According to SevenNet-l3i5 (machine-learned potential), TaWCN (space group Pmm2) has a volume per atom of 10.7 Å^3/atom.
According to DFT-PBEsol, AgK<sub>2</sub>I<sub>3</sub> (space group P-3m1) has a lowest optical phonon frequency at Γ (imaginary shown as negative) of 38.17 1/cm, a mean high-frequency relative permittivity of 3.939, a directionally averaged long-wavelength refractive index of 1.985 and a Δn (n<sub>e</sub> − n<sub>o</sub>) of -0.120.
At the DFT-PBEsol level, 21R-silicon carbide (space group R3m) (under +6.75% shear between [11-20] and [1-100]) shows an average nearest-neighbor distance of 1.866 Å, a shortest Si–neighbor distance in the first coordination shell of 1.865 Å and a maximum first-shell bond length around silicon of 1.913 Å.
At the DFT (LDA) level, SnGe<sub>7</sub>Si<sub>4</sub> (space group P3m1) shows a volume per atom of 21.9 Å^3/atom.
According to DFT-PBEsol, MnCo<sub>2</sub>Fe<sub>3</sub> (space group P-3m1) (-1% equibiaxial strain in (10-10)) has a magnetic moment per atom of 2.09 μB per atom.
According to DFT (r2SCAN), ZrHf<sub>2</sub>CN (space group R3m) (-0.5% equibiaxial strain in (0001)) has a volume per atom of 14.6 Å^3/atom.
According to PW91, NbTiHf<sub>2</sub>N<sub>4</sub> (space group Pmmm) (+1% equibiaxial strain in (100)) has a near-Fermi-level density of states (DOS, window half-width ≈ 0.2 eV) of 0.399 states/eV per atom.
According to DFT-PBE, AuSbS<sub>2</sub> (space group C2/m) (at a pressure of 1 GPa) has a unit-cell parameter a of 6.969 Å, a unit-cell parameter b of 3.872 Å, a cell parameter along the c axis of 7.369 Å, a mass density of 7.372 g cm⁻³, an average nearest-neighbor distance of 2.635 Å and a shortest Au–neighbor distance in the first coordination shell of 2.585 Å.
At the DFT (LDA) level, Ni<sub>6</sub>PdMn (space group P4/mmm) shows a near-Fermi-level density of states (DOS, window half-width ≈ 0.2 eV) of 1.770 states/eV per atom, a spin polarization near the Fermi level of -10.29 % and a largest atomic spin magnetic moment of 2.511 μ_B.
At the DFT-PBEsol level, NiPt<sub>2</sub>PdSi<sub>4</sub> (space group Pm) (under +3% shear between [001] and [100]) shows a near-Fermi-level density of states (DOS, window half-width ≈ 0.2 eV) of 0.268 states/eV per atom, an E<sub>strain</sub> of 4.403 meV per atom and a shear stress of 3.359 GPa.
At the DFT-PBE level, sodium cobalt oxide (NaCoO<sub>2</sub>) (space group Pmmn) shows a calculated energy band gap of 0.00 eV.
According to DFT (LDA), CoPt<sub>3</sub>Si<sub>4</sub> (space group Pm) has a near-Fermi-level density of states (DOS, window half-width ≈ 0.2 eV) of 0.264 states/eV per atom.
At the DFT (r2SCAN) level, ScInSe<sub>3</sub> (space group P6<sub>3</sub>/mmc) (remark: doubtful: it includes the strain energy of another functional's geometry) shows a formation energy per atom of -1.16 eV atom⁻¹.
At the DFT-PBEsol level, barium indium tantalate (Ba<sub>2</sub>InTaO<sub>6</sub>) (space group P4/mmm) (remark: doubtful) shows a direction-averaged hole mass m<sub>h</sub> (harmonic mean) of 0.611 m_0.
According to DFT-PBE, GaIn<sub>2</sub>As<sub>3</sub> (space group P3m1) (remark: doubtful) has an elastic tensor component C<sub>44</sub> of 24.53 GPa, a polycrystalline Poisson's ratio ν (Hill average) of 0.294, an empirically estimated Vickers hardness of 3.704 GPa, a longitudinal sound speed in the polycrystalline material of 4.004 km/s, an isotropic aggregate V<sub>S</sub> of 2.164 km/s and a θ<sub>D</sub> from elastic constants of 237.7 K.
According to DFT (r2SCAN), Ga3Te4 (space group Fd-3m) has a near-Fermi-level density of states (DOS, window half-width ≈ 0.4 eV) of 0.282 states/eV per atom.
According to DFT-PBE, Al2O3 (space group R3m) has a volume per atom of 9.3 Å^3/atom. Measurements on Al2O3 (R-3c) find a volume of 8.47 Å³/atom (diffraction).
According to DFT (LDA), BaSnS2 (space group R-3m) has a volume per atom of 27.2 Å^3/atom. Measurements on BaSnS2 (P21/c) find a volume of 28.57 Å³/atom (diffraction).
At the DFT-PBEsol level, Pt<sub>3</sub>Zn<sub>2</sub>La (space group Cmmm) (-0.8% axial strain in the [010] direction) shows a unit-cell parameter a of 5.268 Å, a unit-cell parameter b of 9.281 Å, a cell parameter along the c axis of 4.341 Å, a mass density of 13.38 g cm⁻³, an average nearest-neighbor distance of 2.691 Å and a shortest Pt–neighbor distance in the first coordination shell of 2.624 Å.
According to PET-OMAD-S (machine-learned potential), YAl4N5 (space group Immm) (remark: without LO-TO splitting) has a highest-frequency Γ mode without LO–TO splitting of 785 1/cm.
At the HSE06@PBE level, an ultrathin sheet of BiSbTe<sub>3</sub> shows a conduction band minimum below the vacuum level of 4.26 eV.
At the DFT-PBE level, InCuCo (space group P3m1) shows a formation energy per atom of 0.20 eV atom⁻¹.
According to vdW-DF-C09, YH<sub>2</sub>F (space group P4/mmm) (remark: without LO-TO splitting) has a highest-frequency Γ mode without LO–TO splitting of 1431 1/cm.
At the DFT-PBE level, NiFe<sub>2</sub> (space group I4/mmm) (+1.6% equibiaxial strain in (001)) shows a relative change in the (001) interplanar spacing of -1.474 %.
According to DFT-PBEsol, SnLa<sub>3</sub> (space group Pm-3m) has a unit-cell parameter a of 4.944 Å, a mass density of 7.356 g cm⁻³ and an average nearest-neighbor distance of 3.496 Å. Experimentally, SnLa3 (Pm-3m) has a = 5.125 Å (diffraction).
According to MACE-MPA-0 (machine-learned potential), TiHfSr<sub>2</sub>O<sub>6</sub> (space group Amm2) (-0.75% equibiaxial strain in (001)) has an E<sub>strain</sub> of 1.470 meV per atom and a mean in-plane stress σ<sub>∥</sub> (positive = tensile) of -2.368 GPa.
At the TASK level, ZnMgGe<sub>2</sub>O<sub>6</sub> (space group R3) shows a direction-averaged hole mass m<sub>h</sub> (harmonic mean) of 2.097 m_0.
According to EAM (force field), AlCuPt (space group P3m1) (at a pressure of 9 GPa) (remark: doubtful: it relaxed to a cell whose proportions differ from the given one's by over 8%) has a volume per atom of 13.2 Å^3/atom.
According to DFT-PBEsol, NdLaNa<sub>2</sub>O<sub>4</sub> (space group I-4m2) (+2% axial strain in the [110] direction) (remark: doubtful: the cell may not be fully relaxed) has a longitudinal stress in uniaxial tension (+) or compression (−) of 2.397 GPa.
At the DFT (r2SCAN) level, TaW2Mo2 (space group C2/m) (-0.8% biaxial strain in the (001) plane) shows a volume per atom of 16.1 Å^3/atom.
According to PET-OMat-S (machine-learned potential), VBiCa<sub>3</sub>O<sub>7</sub> (space group I4mm) (remark: without LO-TO splitting) has a highest-frequency Γ mode without LO–TO splitting of 681 1/cm.
At the revTPSS level, InGaAlAs3 (space group Fdd2) (remark: doubtful: it includes the strain energy of another functional's geometry) shows an energy relative to the ordered Cm structure of 3.741 meV per atom.